{"formula": "tantalum digermanide (TaGe₂)", "sg": "No. 180", "xc": "DFT (r2SCAN)", "lattice constant a [Å]": 4.968, "lattice constant c [Å]": 6.752, "density [g/cm³]": 11.26, "mean distance to the nearest neighbour [Å]": 2.662, "experiment": "a = 4.943 Å (CrSi2 type), density = 11.392 g/cm³ (CrSi2 type, X-ray density)"}
{"formula": "Cd₄Pb₂Se₃Te₃", "sg": "No. 8", "xc": "PBEsol+D3(BJ)", "hole mass (harmonic mean over directions) [m_e]": 0.705}
{"formula": "Ga₄InP₄Sb", "sg": "No. 8", "xc": "hybrid DFT (HSE06)", "computed band gap [eV]": 1.4}
{"formula": "C₂₈H₁₂F₄N₄O₂S₂", "sg": "No. 2", "case": "at 3 GPa", "xc": "r2SCAN+D3(BJ)", "volume [Å³/atom]": 10, "experiment": "C28H12F4N4O2S2 (P-1) at ambient pressure: volume = 11.58 Å³/atom (298 K, diffraction)"}
{"formula": "niobium monoselenide (NbSe)", "sg": "No. 129", "xc": "DFT (r2SCAN)", "volume [Å³/atom]": 20}
{"formula": "tungsten sulfide selenide (WSeS)", "sg": "No. 12", "case": "C2/m order with 55% unlike pairs", "xc": "r2SCAN+D3(BJ)", "volume [Å³/atom]": 19}
{"formula": "Pb₃Si₂Sn₅", "sg": "No. 44", "case": "-4.5% biaxial strain in the (010) plane", "xc": "SCAN", "volume [Å³/atom]": 32}
{"formula": "FePbSi", "sg": "No. 46", "xc": "MACE-MPA-0 (machine-learned potential)", "remark": "not the ground state", "formation energy [eV/atom]": 0.3}
{"formula": "ClCuLaO₇Sb₂", "sg": "No. 123", "case": "at 6 GPa", "xc": "hybrid DFT (HSE06)", "magnetic moment [μB/atom]": 0.1}
{"formula": "Al₄Cu₂Ni", "sg": "No. 65", "xc": "MACE-MPA-0 (machine-learned potential)", "remark": "without LO-TO splitting", "highest zone-center phonon [cm-1]": 348}
{"formula": "full-Heusler MnPd₂Sn", "xc": "AM05", "magnetic moment [μB/atom]": 1.0, "experiment": "saturation moment per atom = 1.058 μB (saturation magnetisation)"}
{"formula": "AgAsIn₂Se₂", "sg": "No. 119", "xc": "DFT (PBEsol)", "computed band gap [eV]": 0.0}
{"formula": "GeHfLiRh", "sg": "No. 216", "xc": "DFT (LDA)", "volume [Å³/atom]": 14}
{"formula": "fcc Ar", "sg": "Fm-3m", "case": "at 2 GPa", "xc": "rVV10", "electron effective mass [m_e]": 0.48, "experiment": "Ar (solid, Fm-3m) at ambient pressure: electron mass = 0.5 m_e (from Wannier series of Xe impurity, impurity exciton spectra)"}
{"formula": "SnTa₈", "sg": "No. 139", "xc": "DFT (PBEsol)", "remark": "without LO-TO splitting", "highest zone-center phonon [cm-1]": 178}
{"formula": "K2MoF6", "sg": "P-3m1", "xc": "BLYP", "density of states within about 0.2 eV of the Fermi level [states/eV per atom]": 0.873, "spin polarisation near the Fermi level [%]": 100, "largest spin moment on one atom [μB]": 1.628}